We ran PBEsol on ZrSiGe2 [P-4m2] (remark: without LO-TO splitting) and found that its maximum zone-center phonon frequency (no LO-TO splitting) is 325 cm⁻¹. We ran GFN1-xTB (tight binding) on InN ([0001], [1-100] shear strain component = +2.4%) (remark: without LO-TO splitting) and found that its maximum zone-center phonon frequency (no LO-TO splitting) is 432 cm⁻¹. When InN (F-43m) is measured, the highest zone-centre phonon is 457 cm⁻¹ (film, Raman scattering). We ran PET-OMat-S (machine-learned potential) on Ti3Cu3Ga2B [Amm2] (remark: without LO-TO splitting) and found that its maximum zone-center phonon frequency (no LO-TO splitting) is 495 cm⁻¹. When GeC [P-6m2] is calculated with LDA (remark: without LO-TO splitting), the maximum zone-center phonon frequency (no LO-TO splitting) is 879 cm⁻¹.